Simulation summary

pseudobrookite cobalt dititanate was studied in r²SCAN+U (remark: without LO-TO splitting), where its highest optical phonon frequency at Γ equals 776 cm-1.
C20H20CoN2O8 (P-1) was studied in r²SCAN+rVV10 (remark: without LO-TO splitting), where its highest optical phonon frequency at Γ equals 3557 cm-1.
CaIn2Se4 (Cccm) was studied in r²SCAN+rVV10 (remark: without LO-TO splitting), where its highest optical phonon frequency at Γ equals 256 cm-1.
MgCr2Te4 (Fd-3m) was studied in r²SCAN+rVV10 (remark: without LO-TO splitting), where its highest optical phonon frequency at Γ equals 263 cm-1.
monoclinic Rb2KInF6 was studied in r2SCAN meta-GGA (remark: without LO-TO splitting), where its highest optical phonon frequency at Γ equals 493 cm-1. Measurements on Rb2KInF6 (Fm-3m) find a highest zone-centre phonon of 507 cm⁻¹ (Raman scattering).
KTlO (C2/m) was studied in r2SCAN meta-GGA (remark: without LO-TO splitting), where its highest optical phonon frequency at Γ equals 369 cm-1.
Within r²SCAN+rVV10, KLaGeS4 (P21) (remark: without LO-TO splitting) is found to have a highest optical phonon frequency at Γ of 420 cm-1.
BaZnSe2 (Pnma) was studied in r²SCAN+rVV10 (remark: without LO-TO splitting), where its highest optical phonon frequency at Γ equals 267 cm-1.
Within r2SCAN meta-GGA, CaAu2 (Imma) (remark: without LO-TO splitting) is found to have a highest optical phonon frequency at Γ of 203 cm-1.
Th3N4 (R-3m) was studied in r2SCAN meta-GGA (remark: without LO-TO splitting), where its highest optical phonon frequency at Γ equals 542 cm-1.
RbNdTe2 (R-3m) was studied in r²SCAN+rVV10 (remark: without LO-TO splitting), where its highest optical phonon frequency at Γ equals 147 cm-1.
Within r2SCAN meta-GGA, L12 MgAg3 (Pm-3m) (remark: without LO-TO splitting) is found to have a highest optical phonon frequency at Γ of 218 cm-1.